Simulation summary

* Ta2O5 (Pmm2), +3% biaxial strain in the (001) plane: DFT-PBEsol a 3.949 Å, cell parameter along the b axis 7.529 Å, unit-cell edge length c 6.087 Å, ρ 8.108 g cm⁻³, average distance from each atom to its closest neighbor 1.961 Å, minimum first-shell distance around Ta 1.925 Å; vs measured: unstrained Ta2O5 (phase not stated): density 8.2 g/cm³ (given as specific gravity)
* ErTlSe2 (R-3m): PET-OMat-S (machine-learned potential) ΔHf -1.38 eV per atom
* zinc-blende BeSe (F-43m), +3% shear strain between [110] and [001]: GW (G₀W₀@PBE) calculated bandgap 3.60 eV; vs measured: unstrained BeSe (adamantine, F-43m): band gap 4.3 eV (300 K)
* LaYHf2O7 (Imma), -1% (100) biaxial strain: DFT-PBEsol maximum distance from O to its first-shell neighbors 2.351 Å, lattice strain perpendicular to the (100) planes 0.782 %
* In4TeSe2S (Fmm2), -2% (001) biaxial strain: DFT-r2SCAN a 6.701 Å, cell parameter along the b axis 11.43 Å, unit-cell edge length c 11.88 Å, ρ 5.671 g cm⁻³, average distance from each atom to its closest neighbor 2.776 Å, minimum first-shell distance around In 2.491 Å
* W3MoGeSi7 (Cm): PET-MAD-S 1.6 (machine-learned potential) (remark: without LO-TO splitting) highest phonon wavenumber at q = 0 (without LO–TO splitting) 437 cm^-1
* MnNbO4 (Cmmm): DFT (LDA) (remark: not the ground state) magnetization M 0.67 Bohr magnetons per atom
* Cs2TiCl3Br3 (R3m), at 1.5 GPa: DFT-PBEsol V/N 28.7 Å3/atom
* HfPtS4 (P2/m), +1.6% [001] uniaxial strain: TPSS harmonic average of the effective mass of holes over crystal directions 0.635 mₑ
* Sc2In2GaN5 (Cm), +1.5% [100]/[010] shear strain: DFT-r2SCAN harmonic average of the effective mass of holes over crystal directions 0.494 mₑ, E(ε) − E(0) 0.583 meV atom⁻¹, shearing stress (τ) 1.066 GPa
* SnPbZr2O6 (P4/mmm): MACE-MPA-0 (machine-learned potential) lowest zone-centre optic mode frequency (negative when imaginary) -170.7 cm^-1
* SnGeSSe3 (P3m1): PBE+D3(BJ) calculated bandgap 0.00 eV
* LiHS (Pmc2_1), -3% [010] uniaxial strain: DFT-PBEsol mean high-frequency relative permittivity 3.342, directionally averaged long-wavelength refractive index 1.828
* ZrS2 (P2_1/c): DFT-r2SCAN relative total energy (P42/nmc phase taken as zero) -175.3 meV atom⁻¹
* PbZnSSe (P3m1), at 4 GPa: HSE06@PBE calculated minimum direct energy gap 1.520 eV
* LiCO2 (P2_1/c): DFT-r2SCAN V/N 9.2 Å3/atom
* Sc4AlN5 (Immm), +1.6% (010) biaxial strain: DFT-PBEsol E(ε) − E(0) 7.331 meV atom⁻¹, average in-plane stress (tensile positive) 6.883 GPa
* BiNbO4 (Cmmm): DFT-PBEsol a 7.182 Å, cell parameter along the b axis 7.274 Å, unit-cell edge length c 3.223 Å, ρ 7.218 g cm⁻³, average distance from each atom to its closest neighbor 2.035 Å; vs measured: BiNbO4 (phase not stated): density 7.297 g/cm³ (from XRD lattice parameters)
* Tl3AsSe2S (Cm), -1.6% [001] uniaxial strain: PBE0@PBE calculated bandgap 2.08 eV
* ScAlGa2N4 (Pm), +5.4% [001]/[100] shear strain: DFT-PBEsol E(ε) − E(0) 8.367 meV atom⁻¹, shearing stress (τ) 4.169 GPa
* CdZn4S5 (P3m1), +2% (0001) biaxial strain: HSE06@PBE calculated minimum direct energy gap 2.543 eV; vs measured: CdZn4S5 (alloy, F-43m): band gap 3.25 eV (film, 190 nm, optical absorption)
* Mg3Zn5SSe7 (Pm), -1.5% (010) biaxial strain: PET-OMat-S (machine-learned potential) E(ε) − E(0) 3.334 meV atom⁻¹, average in-plane stress (tensile positive) -1.462 GPa
* SnGe2SiO8 (Imm2), +1.5% (100) biaxial strain: MACE-MPA-0 (machine-learned potential) V/N 10.2 Å3/atom
* La2NiGaSb4 (P-4m2): DFT-PBE ΔHf -0.67 eV per atom